Computed values

We ran MACE-MPA-0 (machine-learned potential) on Hf3Fe2Cu (P4/mmm) and found that its single-crystal elastic constant C44 is 53.81 GPa, its Poisson's ratio (Voigt–Reuss–Hill average) is 0.308, its polycrystalline P-wave velocity is 4.161 km/s, its polycrystalline shear wave velocity is 2.193 km/s and its Debye temperature Θ_D from the average sound velocity is 289.8 K. We ran MACE-MPA-0 (machine-learned potential) on TiMoN2 (P-3m1) and found that its single-crystal elastic constant C44 is 136.7 GPa, its Poisson's ratio (Voigt–Reuss–Hill average) is 0.302, its polycrystalline P-wave velocity is 8.978 km/s, its polycrystalline shear wave velocity is 4.785 km/s and its Debye temperature Θ_D from the average sound velocity is 740.8 K. When Li2CaMgBr6 (R3) is calculated with SevenNet-l3i5 (machine-learned potential), the single-crystal elastic constant C44 is 11.52 GPa, the Poisson's ratio (Voigt–Reuss–Hill average) is 0.303, the polycrystalline P-wave velocity is 3.393 km/s, the polycrystalline shear wave velocity is 1.804 km/s and the Debye temperature Θ_D from the average sound velocity is 200.3 K. When Fe6PtPdIr2 (P4mm) is calculated with MACE-MPA-0 (machine-learned potential) (remark: not the ground state), the single-crystal elastic constant C44 is 114.0 GPa, the Poisson's ratio (Voigt–Reuss–Hill average) is 0.305, the polycrystalline P-wave velocity is 4.706 km/s, the polycrystalline shear wave velocity is 2.494 km/s and the Debye temperature Θ_D from the average sound velocity is 349.7 K. When Mn2FePt9 (P-3m1) is calculated with PET-OMat-S (machine-learned potential), the single-crystal elastic constant C44 is 65.56 GPa, the Poisson's ratio (Voigt–Reuss–Hill average) is 0.328, the polycrystalline P-wave velocity is 4.107 km/s, the polycrystalline shear wave velocity is 2.076 km/s and the Debye temperature Θ_D from the average sound velocity is 280.6 K. We ran PET-OMAD-S (machine-learned potential) on CdInPS (R3m) and found that its single-crystal elastic constant C44 is 20.79 GPa, its Poisson's ratio (Voigt–Reuss–Hill average) is 0.320, its polycrystalline P-wave velocity is 4.414 km/s, its polycrystalline shear wave velocity is 2.271 km/s and its Debye temperature Θ_D from the average sound velocity is 258.6 K. When ScFe2CoC (P4/mmm) is calculated with DFT (PBEsol) (remark: doubtful: the cell is unstable against strain in DFT), the single-crystal elastic constant C44 is 111.3 GPa, the Poisson's ratio (Voigt–Reuss–Hill average) is 0.239, the polycrystalline P-wave velocity is 7.344 km/s, the polycrystalline shear wave velocity is 4.303 km/s and the Debye temperature Θ_D from the average sound velocity is 645.1 K. We ran SevenNet-l3i5 (machine-learned potential) on MnFeAl (I4mm) (remark: doubtful: it relaxed to a cell whose proportions differ from the given one's by over 8%) and found that its single-crystal elastic constant C44 is 113.1 GPa, its Poisson's ratio (Voigt–Reuss–Hill average) is 0.257, its polycrystalline P-wave velocity is 5.745 km/s, its polycrystalline shear wave velocity is 3.286 km/s and its Debye temperature Θ_D from the average sound velocity is 473.1 K. We ran PET-OMAD-S+D3(BJ) (machine-learned potential) on InGa3S4 (R3m) and found that its single-crystal elastic constant C44 is 12.93 GPa and its Poisson's ratio (Voigt–Reuss–Hill average) is 0.272. We ran GFN1-xTB (tight binding) on GaAl3BP5 (R3m) and found that its single-crystal elastic constant C44 is 36.38 GPa, its Poisson's ratio (Voigt–Reuss–Hill average) is 0.293, its empirical Vickers hardness estimate is 5.863 GPa, its polycrystalline P-wave velocity is 7.073 km/s, its polycrystalline shear wave velocity is 3.824 km/s and its Debye temperature Θ_D from the average sound velocity is 469.8 K. We ran PET-OMat-S (machine-learned potential) on CaAgBi (P-6m2) and found that its single-crystal elastic constant C44 is 15.76 GPa, its Poisson's ratio (Voigt–Reuss–Hill average) is 0.297, its polycrystalline P-wave velocity is 2.968 km/s, its polycrystalline shear wave velocity is 1.594 km/s and its Debye temperature Θ_D from the average sound velocity is 174.8 K. In experiments on CaAgBi (P63mc), the Debye temperature is 185 K (single crystal, calorimetric, low-temperature Cp/T fit with T^3 and T^5 terms). We ran DFT (PBEsol) on Ba3Mg2Cu2As4 (P-3m1) (with the lattice vectors of Ba3Mg2Cu2Sb4) and found that its single-crystal elastic constant C44 is 21.00 GPa and its Poisson's ratio (Voigt–Reuss–Hill average) is 0.204. We ran PET-OMat-S (machine-learned potential) on CrPt6Sn (P4/mmm) and found that its single-crystal elastic constant C44 is 67.50 GPa, its Poisson's ratio (Voigt–Reuss–Hill average) is 0.356, its polycrystalline P-wave velocity is 3.843 km/s, its polycrystalline shear wave velocity is 1.819 km/s and its Debye temperature Θ_D from the average sound velocity is 242.5 K. We ran PET-OMat-S (machine-learned potential) on Zr5AlC2 (P-6m2) and found that its single-crystal elastic constant C44 is 46.24 GPa, its Poisson's ratio (Voigt–Reuss–Hill average) is 0.270, its polycrystalline P-wave velocity is 5.765 km/s, its polycrystalline shear wave velocity is 3.238 km/s and its Debye temperature Θ_D from the average sound velocity is 408.8 K. We ran MACE-MPA-0+D3(BJ) (machine-learned potential) on In2SnS (I-42d) and found that its single-crystal elastic constant C44 is 15.25 GPa, its Poisson's ratio (Voigt–Reuss–Hill average) is 0.382, its polycrystalline P-wave velocity is 3.597 km/s, its polycrystalline shear wave velocity is 1.574 km/s and its Debye temperature Θ_D from the average sound velocity is 169.7 K. We ran MACE-MPA-0 (machine-learned potential) on Pd12CuSn3 (P4/mmm) and found that its single-crystal elastic constant C44 is 70.74 GPa, its Poisson's ratio (Voigt–Reuss–Hill average) is 0.340, its polycrystalline P-wave velocity is 4.373 km/s, its polycrystalline shear wave velocity is 2.153 km/s and its Debye temperature Θ_D from the average sound velocity is 284.3 K. When Cs3Rb3Bi2 (P3m1) is calculated with PET-OMAD-S (machine-learned potential), the single-crystal elastic constant C44 is 4.98 GPa, the Poisson's ratio (Voigt–Reuss–Hill average) is 0.233, the polycrystalline P-wave velocity is 2.015 km/s, the polycrystalline shear wave velocity is 1.189 km/s and the Debye temperature Θ_D from the average sound velocity is 104.7 K. We ran PET-OMAD-S (machine-learned potential) on TiZr3S6Se2 (R-3m) and found that its single-crystal elastic constant C44 is 26.73 GPa, its Poisson's ratio (Voigt–Reuss–Hill average) is 0.235, its polycrystalline P-wave velocity is 4.298 km/s, its polycrystalline shear wave velocity is 2.531 km/s and its Debye temperature Θ_D from the average sound velocity is 297.5 K. When In4GaN5 (I4/m) is calculated with MACE-MPA-0 (machine-learned potential), the single-crystal elastic constant C44 is 115.8 GPa, the Poisson's ratio (Voigt–Reuss–Hill average) is 0.268, the polycrystalline P-wave velocity is 6.126 km/s, the polycrystalline shear wave velocity is 3.449 km/s and the Debye temperature Θ_D from the average sound velocity is 494.3 K. When Nb2Os (P-3m1) is calculated with MACE-MPA-0 (machine-learned potential), the single-crystal elastic constant C44 is 106.0 GPa, the Poisson's ratio (Voigt–Reuss–Hill average) is 0.354, the polycrystalline P-wave velocity is 5.910 km/s, the polycrystalline shear wave velocity is 2.806 km/s and the Debye temperature Θ_D from the average sound velocity is 368.0 K. We ran HSE06 hybrid DFT on ScNiZnAl (F-43m) and found that its single-crystal elastic constant C44 is 67.39 GPa, its Poisson's ratio (Voigt–Reuss–Hill average) is 0.310, its polycrystalline P-wave velocity is 5.702 km/s, its polycrystalline shear wave velocity is 2.991 km/s and its Debye temperature Θ_D from the average sound velocity is 405.4 K. We ran PET-MAD-S 1.6 (machine-learned potential) on Nb4Au3 (P6/mmm) and found that its single-crystal elastic constant C44 is 69.18 GPa, its Poisson's ratio (Voigt–Reuss–Hill average) is 0.333, its polycrystalline P-wave velocity is 4.751 km/s, its polycrystalline shear wave velocity is 2.378 km/s and its Debye temperature Θ_D from the average sound velocity is 303.8 K. When Nb3TiSi2Sn2 (P3m1) is calculated with PET-OMAD-S (machine-learned potential), the single-crystal elastic constant C44 is 117.5 GPa, the Poisson's ratio (Voigt–Reuss–Hill average) is 0.304, the polycrystalline P-wave velocity is 5.294 km/s, the polycrystalline shear wave velocity is 2.811 km/s and the Debye temperature Θ_D from the average sound velocity is 353.0 K. We ran MACE-MPA-0 (machine-learned potential) on Ti2CrAg (P4/mmm) (with the lattice vectors of Zr2CrAg) (remark: doubtful: it relaxed to a cell whose proportions differ from the given one's by over 8%) and found that its single-crystal elastic constant C44 is 17.16 GPa, its Poisson's ratio (Voigt–Reuss–Hill average) is 0.266, its polycrystalline P-wave velocity is 3.415 km/s, its polycrystalline shear wave velocity is 1.928 km/s and its Debye temperature Θ_D from the average sound velocity is 240.0 K. We ran SevenNet-l3i5 (machine-learned potential) on BaV4O6 (P4/mmm) and found that its single-crystal elastic constant C44 is 65.14 GPa, its Poisson's ratio (Voigt–Reuss–Hill average) is 0.191, its polycrystalline P-wave velocity is 6.277 km/s, its polycrystalline shear wave velocity is 3.879 km/s and its Debye temperature Θ_D from the average sound velocity is 552.7 K. We ran PET-OMat-S (machine-learned potential) on silver gallium disulfide (AgGaS2) (P-4m2) and found that its single-crystal elastic constant C44 is 30.10 GPa, its Poisson's ratio (Voigt–Reuss–Hill average) is 0.335, its polycrystalline P-wave velocity is 4.481 km/s, its polycrystalline shear wave velocity is 2.231 km/s and its Debye temperature Θ_D from the average sound velocity is 265.8 K. When AgGaS2 (I-42d) is measured, the Poisson's ratio is 0.37 and the Debye temperature is 255 K (T -> 0 K). When HgZn3Te4 (I-42m) is calculated with PET-OMAD-S+D3(BJ) (machine-learned potential), the single-crystal elastic constant C44 is 27.40 GPa, the Poisson's ratio (Voigt–Reuss–Hill average) is 0.333, the polycrystalline P-wave velocity is 3.408 km/s, the polycrystalline shear wave velocity is 1.705 km/s and the Debye temperature Θ_D from the average sound velocity is 186.6 K. When KLuTe2 (R-3m) is calculated with MACE-MPA-0 (machine-learned potential), the single-crystal elastic constant C44 is 16.28 GPa, the Poisson's ratio (Voigt–Reuss–Hill average) is 0.254, the polycrystalline P-wave velocity is 2.991 km/s, the polycrystalline shear wave velocity is 1.717 km/s and the Debye temperature Θ_D from the average sound velocity is 173.7 K. When CdAl4Sb4Te (R3m) is calculated with PET-OMAD-S (machine-learned potential), the single-crystal elastic constant C44 is 23.47 GPa, the Poisson's ratio (Voigt–Reuss–Hill average) is 0.275, the polycrystalline P-wave velocity is 4.278 km/s, the polycrystalline shear wave velocity is 2.382 km/s and the Debye temperature Θ_D from the average sound velocity is 254.1 K. We ran MACE-MPA-0 (machine-learned potential) on SrLa2PbO6 (R-3) and found that its single-crystal elastic constant C44 is 31.43 GPa, its Poisson's ratio (Voigt–Reuss–Hill average) is 0.285, its polycrystalline P-wave velocity is 4.678 km/s, its polycrystalline shear wave velocity is 2.567 km/s and its Debye temperature Θ_D from the average sound velocity is 329.5 K. When Zr6N (P-31m) is calculated with SevenNet-0 (machine-learned potential), the single-crystal elastic constant C44 is 16.49 GPa, the Poisson's ratio (Voigt–Reuss–Hill average) is 0.420, the polycrystalline P-wave velocity is 4.062 km/s, the polycrystalline shear wave velocity is 1.509 km/s and the Debye temperature Θ_D from the average sound velocity is 184.1 K. When InGa6Sb4As3 (R3m) is calculated with PET-OMat-S (machine-learned potential), the single-crystal elastic constant C44 is 25.09 GPa, the Poisson's ratio (Voigt–Reuss–Hill average) is 0.256, the empirical Vickers hardness estimate is 4.078 GPa, the polycrystalline P-wave velocity is 3.970 km/s, the polycrystalline shear wave velocity is 2.273 km/s and the Debye temperature Θ_D from the average sound velocity is 246.8 K.